Computed values

AuCu in Amm2 / DFT (PBE) / electronic DOS in a window of about ±0.2 eV centered on the Fermi energy: 0.266 states/eV per atom / Fermi velocity averaged over the Fermi surface: 11.29 10⁵ m/s
orthorhombic nickel monogermanide / DFT (PBEsol) / electronic DOS in a window of about ±0.2 eV centered on the Fermi energy: 0.275 states/eV per atom
CrZrHfN3 in I4mm, on the lattice of CrTiHfN3 / DFT (PBE) / electronic DOS in a window of about ±0.2 eV centered on the Fermi energy: 0.317 states/eV per atom / spin polarisation near the Fermi level: -8.99 % / maximum spin magnetic moment on a single atom: 1.957 Bohr magnetons
C15 ThIr2 / AM05 / electronic DOS in a window of about ±0.2 eV centered on the Fermi energy: 0.955 states/eV per atom
BaPbSn2Se6 in P4/mmm / DFT (PBE) / electronic DOS in a window of about ±0.2 eV centered on the Fermi energy: 0.409 states/eV per atom
FeRu in P4/mmm, +1% uniaxial strain along [100], other dimensions held / r2SCAN+rVV10 (remark: doubtful) / electronic DOS in a window of about ±0.2 eV centered on the Fermi energy: 1.308 states/eV per atom / Fermi velocity averaged over the Fermi surface: 4.516 10⁵ m/s / strain energy Es: 2.128 meV per atom / uniaxial stress (tension positive): 5.847 GPa
CoPd in P-6m2, [11-20] axis strained uniaxially by +1.2% / DFT (LDA) / electronic DOS in a window of about ±0.2 eV centered on the Fermi energy: 1.065 states/eV per atom / Fermi velocity averaged over the Fermi surface: 3.197 10⁵ m/s / spin polarisation near the Fermi level: -73.51 % / maximum spin magnetic moment on a single atom: 1.889 Bohr magnetons [observed: unstrained CoPd (phase not stated): ordered moment = 2 μB (for Co, neutron diffraction)]
Si2CGe in P3m1, +2.4% uniaxial strain along [11-20], other dimensions held / DFT (PBEsol) / electronic DOS in a window of about ±0.2 eV centered on the Fermi energy: 0.176 states/eV per atom / uniaxial stress (tension positive): 3.834 GPa
Ga2NP in R3m, at 12 GPa / DFT (r2SCAN) / electronic DOS in a window of about ±0.2 eV centered on the Fermi energy: 0.054 states/eV per atom
rock-salt SiC in Fm-3m / DFT (PBEsol) / electronic DOS in a window of about ±0.2 eV centered on the Fermi energy: 0.141 states/eV per atom / energy relative to the R3m phase: 657.2 meV per atom
Zr4Al2CN in P-3m1, biaxially strained by -1.2% in the (0001) plane / DFT (PBEsol) / electronic DOS in a window of about ±0.2 eV centered on the Fermi energy: 0.384 states/eV per atom / strain energy Es: 4.093 meV per atom / mean in-plane stress σ∥ (positive = tensile): -3.168 GPa
Pd3In2 in R-3m / DFT (LDA) / electronic DOS in a window of about ±0.2 eV centered on the Fermi energy: 0.417 states/eV per atom
Ce3Sn in Pm-3m / DFT (r2SCAN) / electronic DOS in a window of about ±0.2 eV centered on the Fermi energy: 1.883 states/eV per atom / Fermi velocity averaged over the Fermi surface: 2.013 10⁵ m/s / spin polarisation near the Fermi level: 29.37 % / maximum spin magnetic moment on a single atom: 1.032 Bohr magnetons
HfRuMoN3 in I4mm, under 16 GPa / PW91 / electronic DOS in a window of about ±0.2 eV centered on the Fermi energy: 0.637 states/eV per atom
NbWSi2 in Pmmm, under 3 GPa / revPBE / electronic DOS in a window of about ±0.2 eV centered on the Fermi energy: 0.572 states/eV per atom / Fermi velocity averaged over the Fermi surface: 6.352 10⁵ m/s
MoReSe4 in Cm, constrained to the MoReTe4 lattice / DFT (LDA) / electronic DOS in a window of about ±0.2 eV centered on the Fermi energy: 0.479 states/eV per atom
Co in Fm-3m, started as Fmmm / DFT (LDA) / electronic DOS in a window of about ±0.2 eV centered on the Fermi energy: 1.165 states/eV per atom / Fermi velocity averaged over the Fermi surface: 3.669 10⁵ m/s / spin polarisation near the Fermi level: -66.08 % / maximum spin magnetic moment on a single atom: 1.601 Bohr magnetons / E − E_bcc: -117.4 meV per atom [observed: Co (cubic close-packed (fcc), nanocrystalline, Fm-3m): ordered moment = 1.8 μB (film, 21.6 nm, for Co, 300 K, SQUID magnetometry)]
KCuCrN2 in P-4m2, constrained to the KCuWN2 lattice / DFT (PBE) / electronic DOS in a window of about ±0.2 eV centered on the Fermi energy: 0.358 states/eV per atom / spin polarisation near the Fermi level: 99.98 % / maximum spin magnetic moment on a single atom: 2.715 Bohr magnetons
TaZrTe4 in P2/m, constrained to the TaPtTe4 lattice / DFT (LDA) / electronic DOS in a window of about ±0.2 eV centered on the Fermi energy: 0.640 states/eV per atom
body-centered cubic gold / DFT (r2SCAN) / electronic DOS in a window of about ±0.2 eV centered on the Fermi energy: 0.273 states/eV per atom / Fermi velocity averaged over the Fermi surface: 14.64 10⁵ m/s / C11: 143.9 GPa / C12: 153.6 GPa / C44: 54.55 GPa
IrGe in Pnma, +0.5% biaxial strain in the (001) plane / DFT (LDA) / electronic DOS in a window of about ±0.2 eV centered on the Fermi energy: 0.546 states/eV per atom
HgMnSe2 in R3m / WC (remark: doubtful) / electronic DOS in a window of about ±0.2 eV centered on the Fermi energy: 0.045 states/eV per atom / spin polarisation near the Fermi level: 43.13 %
Ni (nickel) / DFT (PBE) / electronic DOS in a window of about ±0.2 eV centered on the Fermi energy: 1.696 states/eV per atom / Fermi velocity averaged over the Fermi surface: 2.814 10⁵ m/s / spin polarisation near the Fermi level: -79.52 % / GH: 97.65 GPa / modulus of elasticity (Hill average): 252.9 GPa / C11: 287.0 GPa [observed: shear modulus = 76 GPa (electroformed), Young's modulus = 207 GPa (fcc, average), C11 = 246.5 GPa (fcc)]
LiFeAs in P4/nmm / rev-vdW-DF2 / electronic DOS in a window of about ±0.2 eV centered on the Fermi energy: 0.620 states/eV per atom / spin polarisation near the Fermi level: -36.15 % / maximum spin magnetic moment on a single atom: 0.309 Bohr magnetons